La2Cr3Si [P6_3/mmc, no. 194] | MACE-MPA-0 (machine-learned potential) (remark: without LO-TO splitting) | top zone-centre optical mode: 333 cm^-1
MnFe2In [P4/mmm] | DFT-LDA (remark: without LO-TO splitting) | top zone-centre optical mode: 290 cm^-1
Pb2SnMg2Se5 [I4mm] | PET-OMat-S (machine-learned potential) (remark: without LO-TO splitting) | top zone-centre optical mode: 244 cm^-1
W3Ir [Pm-3n, no. 223] | DFT (PBEsol) (remark: without LO-TO splitting) | top zone-centre optical mode: 265 cm^-1
ZrMoGaC [P3m1, no. 156] | MACE-MPA-0 (machine-learned potential) (remark: without LO-TO splitting) | top zone-centre optical mode: 427 cm^-1
Co4Cu3 [I4/mmm, no. 139] | DFT (PBEsol) (remark: without LO-TO splitting) | top zone-centre optical mode: 283 cm^-1
NbPt2Co [P4/mmm, no. 123] | HSE06 hybrid DFT (remark: without LO-TO splitting) | top zone-centre optical mode: 187 cm^-1
KRuO3 [P21/m] | SevenNet-0 (machine-learned potential) (remark: without LO-TO splitting) | top zone-centre optical mode: 817 cm^-1
silicon(IV) oxide [I4_1/amd, no. 141] | DFT (PBEsol) (remark: without LO-TO splitting) | top zone-centre optical mode: 1233 cm^-1 [expt.: SiO2 (rutile (stishovite), P42/mnm): highest zone-centre phonon = 967 cm⁻¹ (Raman scattering)]
CuHg2GaTe4 [I-4, no. 82] | r2SCAN meta-GGA (remark: without LO-TO splitting) | top zone-centre optical mode: 204 cm^-1
Au6Mn5 [Immm] | MACE-MPA-0 (machine-learned potential) (remark: not the ground state; without LO-TO splitting) | top zone-centre optical mode: 210 cm^-1
WSiC2 [P6_3mc, no. 186] | PET-OMAD-S (machine-learned potential) (remark: without LO-TO splitting) | top zone-centre optical mode: 777 cm^-1
ordered Sn0.75Ge0.25Se [P2/c, no. 13] | MACE-MPA-0 (machine-learned potential) (remark: without LO-TO splitting) | top zone-centre optical mode: 145 cm^-1
La2NiPdZn [Imm2, no. 44] | DFT (PBEsol) (remark: without LO-TO splitting) | top zone-centre optical mode: 182 cm^-1
La3Fe2Ge2 [Immm, no. 71] | HSE06 hybrid DFT (remark: without LO-TO splitting) | top zone-centre optical mode: 326 cm^-1
Co2IrNi3Ga2 [P-4m2] | DFT (PBEsol) (remark: without LO-TO splitting) | top zone-centre optical mode: 271 cm^-1
In8N2AsP3Sb2 [C2] | SevenNet-0 (machine-learned potential) (remark: without LO-TO splitting) | top zone-centre optical mode: 373 cm^-1
Mg2GaN [R-3m, no. 166] | BEEF-vdW (remark: without LO-TO splitting) | top zone-centre optical mode: 491 cm^-1
Y2NiAl4Ge2 [I4/mmm, no. 139] | SevenNet-0 (machine-learned potential) (remark: without LO-TO splitting) | top zone-centre optical mode: 302 cm^-1
HfCoAl5 [P4/mmm] | PET-OMat-S (machine-learned potential) (remark: without LO-TO splitting) | top zone-centre optical mode: 384 cm^-1
CaB2O3F2 [P31m] | SevenNet-0 (machine-learned potential) (remark: without LO-TO splitting) | top zone-centre optical mode: 1002 cm^-1
C4Br6 [C2/m, no. 12] | PET-MAD-S 1.6+D3(BJ) (machine-learned potential) (remark: without LO-TO splitting) | top zone-centre optical mode: 2156 cm^-1
NaAlCr2O8 [C2/m, no. 12] | SevenNet-l3i5 (machine-learned potential) (remark: without LO-TO splitting) | top zone-centre optical mode: 1041 cm^-1
ZrFeSi [P4/nmm, no. 129] | MACE-MPA-0 (machine-learned potential) (remark: doubtful: it relaxed to a cell whose proportions differ from the given one's by over 8%; without LO-TO splitting) | top zone-centre optical mode: 360 cm^-1